DFT results

Ba₃InS₄Cl (I4/mcm, tetragonal) by HSE06 => lattice constant a 8.406 Å, lattice constant c 14.46 Å [expt.: a = 8.361, c = 14.381 Å (296 K, diffraction)]
BeZnTe₂ (P3m1, trigonal), gallium at the zinc position (Ga(Zn)), 1 in every 9 substituted by r2SCAN => lattice constant a 4.157 Å, lattice constant c 6.905 Å, mean distance from the doped site to its 4 nearest neighbours 2.720 Å, change in volume per atom 0.907 %
CdZn₅S₅Se (Cm, monoclinic) by r2SCAN => lattice constant a 17.01 Å, lattice constant b 3.879 Å, lattice constant c 7.828 Å
NaMoO₂ (P1̄, triclinic) by PBEsol => lattice constant a 5.753 Å, lattice constant b 5.815 Å, lattice constant c 6.615 Å
Ni2GaO4 (I41/amd), Co substituting for Ni, 1 in 8 by r2SCAN => lattice constant a 5.772 Å, lattice constant c 8.206 Å, mean distance from the doped site to its 6 nearest neighbours 1.910 Å, change in volume per atom -0.486 %
Al4Zr2C5 (R-3m), Bi substituting for Al (site 1 of 2), 1 out of 12 by PBEsol => lattice constant a 3.352 Å, lattice constant c 41.50 Å, mean distance from the doped site to its 4 nearest neighbours 2.201 Å, change in volume per atom 2.913 %
SnGe₁₀Si (Cm, monoclinic) by r2SCAN => lattice constant a 15.06 Å, lattice constant b 4.035 Å, lattice constant c 9.655 Å
Mg₃Ni₅O₈ (R3̄m, rhombohedral), palladium at the nickel position (Pd(Ni)) (site 1 of 3), 1 in every 10 substituted by r2SCAN (remark: not the ground state) => lattice constant a 5.965 Å, lattice constant c 14.51 Å, mean distance from the doped site to its 6 nearest neighbours 2.208 Å, change in volume per atom 1.539 %
ordered In₀.₆₂₅Al₀.₃₇₅Sb (Pm, monoclinic) by r2SCAN => lattice constant a 7.846 Å, lattice constant b 4.535 Å, lattice constant c 15.04 Å
ZrSnS2Se2 (C2/m) by r²SCAN+D3(BJ) => lattice constant a 25.03 Å, lattice constant b 3.728 Å, lattice constant c 6.560 Å
tetragonal ZnV₂O₄, molybdenum at the vanadium position (Mo(V)), 1 in every 8 substituted by PBEsol => lattice constant a 5.861 Å, lattice constant c 8.356 Å, mean distance from the doped site to its 6 nearest neighbours 2.079 Å, change in volume per atom 0.371 %
zircon-type YVO₄, lead at the vanadium position (Pb(V)), 1 in every 6 substituted by r2SCAN => lattice constant a 7.165 Å, lattice constant c 6.433 Å, mean distance from the doped site to its 4 nearest neighbours 2.010 Å, change in volume per atom 3.420 %
V2O3F3 (P1), W substituting for V (site 1 of 4), 1 in 12 by r2SCAN => lattice constant a 5.134 Å, lattice constant b 5.286 Å, lattice constant c 8.931 Å, change in volume per atom -0.284 %
CaRuBi₂O₈ (P2/m, monoclinic), nitrogen at the oxygen position (N(O)) (site 1 of 3), 1 in every 16 substituted by r2SCAN => lattice constant a 4.846 Å, lattice constant b 6.764 Å, lattice constant c 4.890 Å, mean distance from the doped site to its 3 nearest neighbours 2.212 Å, change in volume per atom -1.485 %
CaCoGa4 (P21/m), Ir substituting for Co, 1 in 4 by r2SCAN => lattice constant a 4.092 Å, lattice constant b 6.551 Å, lattice constant c 8.055 Å, mean distance from the doped site to its 7 nearest neighbours 2.528 Å, change in volume per atom 1.723 %
RuCo₄Cu₉ (P6̄m2, hexagonal), rhodium at the cobalt position (Rh(Co)) (site 1 of 2), 8.33% Rh-doped by PBEsol => lattice constant a 2.510 Å, lattice constant c 29.27 Å, mean distance from the doped site to its 12 nearest neighbours 2.539 Å, change in volume per atom 0.836 %
wolframite-type ScTaO₄, iridium at the scandium position (Ir(Sc)), 1 in every 8 substituted by HSE06 => lattice constant a 4.781 Å, lattice constant b 5.684 Å, lattice constant c 5.105 Å, mean distance from the doped site to its 6 nearest neighbours 2.062 Å, change in volume per atom -0.518 %
NaBaHfNbO6 (F-43m), Ta substituting for Nb, 1 in 4 by r2SCAN => lattice constant a 8.131 Å, mean distance from the doped site to its 6 nearest neighbours 1.994 Å, change in volume per atom 0.043 %
CaPb₃Zr₄O₁₂ (P1, triclinic) by HSE06 => lattice constant a 5.817 Å, lattice constant b 5.881 Å, lattice constant c 8.224 Å
ordered InP₀.₆As₀.₄ (C2/m, monoclinic), selenium at the phosphorus position (Se(P)) (site 2 of 2), 1 in every 9 substituted by PBEsol => lattice constant a 6.750 Å, lattice constant b 3.906 Å, lattice constant c 16.41 Å, mean distance from the doped site to its 6 nearest neighbours 2.843 Å, change in volume per atom 0.869 %
Ge₅Si (P2₁, monoclinic), phosphorus at the silicon position (P(Si)), 1 in every 4 substituted by r2SCAN => lattice constant a 5.923 Å, lattice constant b 6.949 Å, lattice constant c 5.954 Å, mean distance from the doped site to its 4 nearest neighbours 2.464 Å, change in volume per atom 0.280 %
NbMo₅Ir₂ (P4̄m2, tetragonal) by r2SCAN => lattice constant a 4.994 Å, lattice constant c 5.004 Å
Cu₂HgSnS₂Se₂ (C2, monoclinic), chlorine at the sulfur position (Cl(S)), 1 in every 8 substituted by r2SCAN => lattice constant a 12.77 Å, lattice constant b 5.712 Å, lattice constant c 5.739 Å, mean distance from the doped site to its 4 nearest neighbours 2.683 Å, change in volume per atom 1.376 %
rock salt ZnO (Fm3̄m, cubic), vanadium at the zinc position, 12.5% V-doped by r2SCAN => lattice constant a 4.279 Å, mean distance from the doped site to its 6 nearest neighbours 2.151 Å, change in volume per atom 0.806 %
MgCr₃VS₈ (R3m, rhombohedral) by r2SCAN => lattice constant a 7.088 Å, lattice constant c 16.81 Å
hexagonal YGaO₃ (P6₃cm, hexagonal), arsenic at the gallium position (As(Ga)), 1 in every 6 substituted by HSE06 => lattice constant a 6.217 Å, lattice constant c 11.44 Å, mean distance from the doped site to its 5 nearest neighbours 2.080 Å, change in volume per atom 3.920 %
ordered Mg₀.₂₅Cd₀.₂₅Zn₀.₅Se (I4̄2m, tetragonal), silver at the magnesium position (Ag(Mg)), 1 in every 5 substituted by r2SCAN => lattice constant a 5.805 Å, lattice constant c 11.89 Å, mean distance from the doped site to its 4 nearest neighbours 2.603 Å, change in volume per atom 0.002 %
Zr3GeO8 (I-42m), La substituting for Zr (8-fold site), 1 in 12 by r2SCAN => lattice constant a 5.043 Å, lattice constant c 10.70 Å, mean distance from the doped site to its 8 nearest neighbours 2.423 Å, change in volume per atom 3.107 %
CaIn₃Bi₂ (C2/c, monoclinic) by r2SCAN => lattice constant a 12.22 Å, lattice constant b 6.673 Å, lattice constant c 9.385 Å, density 7.565 g/cm³, mean distance to the nearest neighbour 3.172 Å, β of the conventional cell 113.0 °
beta-MoGe2 (I4/mmm), Cd substituting for Mo, 1 in 9 by r2SCAN => lattice constant a 3.349 Å, lattice constant c 8.301 Å, mean distance from the doped site to its 10 nearest neighbours 2.823 Å, change in volume per atom 3.150 %
CsCaSbCl₆ (P312, trigonal) by HSE06 => lattice constant a 7.119 Å, lattice constant c 7.676 Å
Y₄AgSeS₂ (P2/m, monoclinic), tellurium at the sulfur position (Te(S)) (site 2 of 2), 1 in every 8 substituted by r2SCAN => lattice constant a 7.041 Å, lattice constant b 3.995 Å, lattice constant c 7.099 Å, mean distance from the doped site to its 6 nearest neighbours 3.010 Å, change in volume per atom 2.596 %